DFT (PBEsol) predicts that ordered Ge2.5Si0.5N4 (space group Pm, #6) has an average electron effective mass of 0.29 m_e.
DFT (PBE) predicts that ruthenium cobalt platinum silicide (RuCoPt2Si8) (space group P2/m, #10) (at 2.5 GPa) has a N(E) within ~0.4 eV of EF of 0.287 states/eV per atom.
Experiment gives GeS0.5Se0.5 (alloy, Pnma) a band gap of 1.28 eV (optical absorption). GW (G₀W₀@PBE) gives ordered GeS0.5Se0.5 (space group Pmc21, #26) a calculated band-gap energy of 1.36 eV.
BLYP predicts that ordered VSn0.5Ge0.5 (space group Pmmm, #47) (at 12 GPa) has a calculated band-gap energy of 0.00 eV.